HSE predicts that Cs2LiCrH6 (P-3m1) (spins alternating (10-10) planes) has a calculated VBM–CBM gap of 4.79 eV.

rev-vdW-DF2 predicts that Al₂SeSCl₂ (Pm, monoclinic) has a mean atomic volume of 24.6 A^3/atom.

MACE-MPA-0 (machine-learned potential) predicts that Ti₇Bi (I4/mmm, tetragonal) (under biaxial strain of -3% in the (110) plane) has a mean atomic volume of 17.3 A^3/atom.

DFT-LDA gives D022 VNi₃ (remark: doubtful: it includes the strain energy of another functional's geometry) a formation enthalpy of -0.28 eV per atom.

HSE gives TaIr₃Al₂ (P6₃/mmc, hexagonal) a mean atomic volume of 14.8 A^3/atom.

MACE-MPA-0 (machine-learned potential) gives Mo₅Co (Cmmm, orthorhombic) a mean atomic volume of 14.9 A^3/atom.

In the lab, MnGeO3 (ilmenite, R-3) shows a = 5.013 Å (high-pressure phase). In the lab, unstrained MnGeO3 (orthopyroxene, Pbca) shows a density of 4.777 g/cm³ (calculated from lattice constants, X-ray diffraction). r²SCAN gives ilmenite-type manganese metagermanate (under biaxial strain of -0.5% in the (0001) plane) a lattice parameter a of 4.992 angstrom, a lattice parameter c of 14.43 angstrom, a density of 5.617 g/cm^3, a mean nearest-neighbour (NN) spacing of 1.915 angstrom, a d_min(Mn–first shell) of 2.081 angstrom and a distance from Mn to its farthest first-shell neighbor of 2.321 angstrom.

In experiments on unstrained TiSe2 (1T, normal state (1x1x1), P-3m1), the band gap is 0.07 eV (300 K, earlier equilibrium experiments). MS1 gives titanium diselenide (P6₃mc, hexagonal) (under biaxial strain of -2% in the (0001) plane) a calculated VBM–CBM gap of 0.00 eV.

LAK predicts that Si₂H₂Cl₄ (P2₁/c, monoclinic) (under uniaxial strain of +1% in the [001] direction) (remark: doubtful) has a harmonic mean of the directional hole effective masses of 6.666 m_0.

GGA-PBEsol predicts that AuInGa₄Se₈ (P4̄2m, tetragonal) has a formation enthalpy of -0.48 eV per atom.

r²SCAN+D3(BJ) predicts that carbon dioxide phase III (under biaxial strain of +1.5% in the (010) plane) has an elastic strain energy of 0.349 meV atom⁻¹ and an average of the two in-plane principal stresses (tension taken as positive) of 0.260 GPa.

In experiments on Fe5B2Si (I4/mcm), the saturation moment per atom is 1.169 μB (tetragonal Cr5B3-type, powder, 10 K, M(H) magnetisation). r²SCAN-L predicts that Fe5B2Si (I4/mcm) has a net magnetization of 1.23 μB per atom.

r²SCAN predicts that CdHg3STe3 (Pmm2) has a mean atomic volume of 32.8 A^3/atom.

OFR2 predicts that ordered ZnSn₀.₅Si₀.₅O₃ (R3, rhombohedral) has a calculated Eg (direct) of 2.145 eV.

r²SCAN predicts that TiV₃W₈ (P4̄m2, tetragonal) has a DOS near EF (about ±0.4 eV) of 0.811 states/eV per atom, a degree of spin polarisation around EF of 39.60 % and a highest spin moment of any atom of 1.259 μB.

GGA-PBEsol predicts that AlGaO3 (C2/c) has a harmonic mean of the directional hole effective masses of 1.996 m_0.